DFT results

| formula | space group | functional | average volume per atom [Å^3/atom] | measured |
|---|---|---|---|---|
| BaTi(AsO4)2 | C2/m | DFT-r2SCAN | 14.8 | - |
| Ba3Ho2Cu2PtO10 | C2/m | DFT-r2SCAN | 14.3 | - |
| ordered Sr0.8Ca0.2Te | I4/mmm | r²SCAN+rVV10 | 36.1 | - |
| La2CuCoO6 (lanthanum copper cobalt oxide) | R-3 | r²SCAN+U | 11.7 | - |
| YAgF4 (yttrium silver fluoride) | P4/mmm | DFT-r2SCAN | 14.2 | - |
| Ba3Se4I2 | C2/c | r²SCAN+rVV10 | 35.9 | - |
| Mo8P5 (molybdenum phosphide) | Pm | DFT-r2SCAN | 14.3 | volume = 14.29 Å³/atom (diffraction) |
| Sr3DyRhO6 (strontium dysprosium rhodium oxide) | R-3c | DFT-r2SCAN | 14.2 | - |
| ThGeTe | I4/mmm | r²SCAN+rVV10 | 27.1 | - |
| BaRh2P2 | I4/mmm | DFT-r2SCAN | 19.8 | - |
| SrRh2As2 (strontium rhodium arsenide) | I4/mmm | DFT-r2SCAN | 19.9 | - |
| perovskite NaOsO3 | - | DFT-r2SCAN | 10.8 | - |
| SmSbO4 | P21/c | DFT-r2SCAN | 13.0 | - |
| Ca4Fe9O17 | P1 | r²SCAN+U | 11.9 | - |
| CdSnAsP | Cc | r²SCAN+rVV10 | 26.5 | - |
| SrMnSeO6 | P312 | r²SCAN+U | 12.6 | - |
| In2O3 (indium oxide) | Pbca | DFT-r2SCAN | 12.5 | In2O3 (R-3c): volume = 12.61 Å³/atom (diffraction) |
| KAu(NO3)4 | P2_1/c | DFT-r2SCAN | 14.5 | volume = 14.33 Å³/atom (diffraction) |
| Tl6HgBr8 (thallium mercury bromide) | R-3 | r²SCAN+rVV10 | 33.9 | - |
| NaY(CO3)F2 | Pnma | DFT-r2SCAN | 12.6 | volume = 12.57 Å³/atom (diffraction) |
| shimazakiite-4O (Ca2B2O5) | - | DFT-r2SCAN | 12.0 | volume = 12.08 Å³/atom (diffraction) |
| La5V3O7S6 | Pmmn | DFT-r2SCAN | 16.7 | - |
| CsCr5S8 (cesium chromium sulfide) | C2/m | DFT-r2SCAN | 19.3 | volume = 18.73 Å³/atom (diffraction) |
| Ag2SnTe2S | Cmc2_1 | r²SCAN+rVV10 | 29.6 | - |
| SbAsO4 | P2_1/m | r²SCAN+rVV10 | 14.6 | volume = 14.65 Å³/atom (diffraction) |
| SbTeSe3 | P2_1/m | r²SCAN+rVV10 | 29.8 | - |
| K3Nb3O6(BO3)2 | P31m | DFT-r2SCAN | 13.3 | volume = 13.16 Å³/atom (diffraction) |
| RbVO2(SO4)·3H2O | P2_1 | DFT-r2SCAN | 10.9 | - |
| CsNaTe (cesium sodium telluride) | P4/nmm | r²SCAN+rVV10 | 39.5 | - |
| ZnMoN2 (zinc molybdenum nitride) | P6_3/mmc | DFT-r2SCAN | 9.8 | - |
| Ba3MgIrO6 (barium magnesium iridium oxide) | R-3c | DFT-r2SCAN | 15.4 | - |
| SrMnOSe | P2_1/m | DFT-r2SCAN | 22.3 | - |